TiV5 (P-1)
functional: GGA-PBEsol
volume: 13.5 Å3/atom

Ag3SbTe3 (R-3)
functional: r2SCAN+rVV10
volume: 27.1 Å3/atom

Na₃PS₄ (I-43m)
functional: r2SCAN+rVV10
volume: 20.7 Å3/atom
expt.: Na3PS4 (P-421c): volume 21.44 Å³/atom (300 K, diffraction)

La2WO6 (I-42m)
functional: r²SCAN
volume: 16.6 Å3/atom
expt.: La2WO6 (Pmn21): volume 15.04 Å³/atom (298 K, diffraction)